{"compound": "NiAl", "space_group": "Pm-3m", "system": "on the lattice of PdAl", "method": "r²SCAN", "density of electronic states g(E) within roughly 0.2 eV on either side of the Fermi level [states/eV per atom]": 0.483, "mean carrier speed at the Fermi energy [10⁵ m/s]": 6.802, "maximum local spin moment [μ_B]": 0.000}
{"compound": "TaMoN2", "space_group": "Imm2", "system": "under uniaxial strain of +1.2% in the [010] direction", "method": "GGA-PBEsol", "density of electronic states g(E) within roughly 0.2 eV on either side of the Fermi level [states/eV per atom]": 0.403, "strain energy per atom [meV per atom]": 3.162, "applied uniaxial stress (σ > 0 for tension) [GPa]": 8.313}
{"compound": "KNaHI", "space_group": "P4mm", "method": "GGA-PBE", "min. optical phonon freq. at Γ (imag. as negative) [1/cm]": 38.42, "mean electronic dielectric constant ε_∞": 2.805, "n_avg (long-wavelength limit, mean over directions)": 1.675, "extraordinary minus ordinary refractive index": -0.056}
{"compound": "NiPt", "space_group": "Imm2", "lab value": "Ni0.5Pt0.5 (alloy, Fm-3m): ordered moment 0.28 μB (for Ni, magnetic diffuse neutron scattering)", "method": "GGA-PBEsol", "density of electronic states g(E) within roughly 0.2 eV on either side of the Fermi level [states/eV per atom]": 1.586, "spin polarization around the Fermi energy [%]": -46.04, "maximum local spin moment [μ_B]": 0.769}
{"compound": "SnGe3Se4", "space_group": "Cm", "method": "GGA-PBEsol", "a-axis length [Å]": 11.38, "cell parameter along the b axis [Å]": 7.985, "c lattice constant [Å]": 4.048, "volumetric mass density [g/cm3]": 5.891, "nearest-neighbor distance averaged over all atoms [Å]": 2.696}
{"compound": "Ga3PAs2", "space_group": "P3m1", "method": "GGA-PBEsol", "isotropic shear modulus μ (Hill approximation) [GPa]": 46.24, "aggregate Young's modulus Y (VRH) [GPa]": 114.8, "C11 [GPa]": 143.4, "C12 [GPa]": 43.30, "C13 [GPa]": 34.79}
{"compound": "Zn2SiGeAs4", "space_group": "Pc", "method": "r²SCAN", "heat of formation [eV per atom]": -0.25}
{"compound": "Sc4InN5", "space_group": "I4/m", "method": "MACE-MPA-0 (machine-learned potential)", "C44 [GPa]": 151.9, "Poisson's ratio (Hill)": 0.198, "v_L (polycrystal) [km s⁻¹]": 8.448, "polycrystalline transverse sound velocity [km s⁻¹]": 5.184, "Debye temperature derived from elastic moduli [K]": 750.4}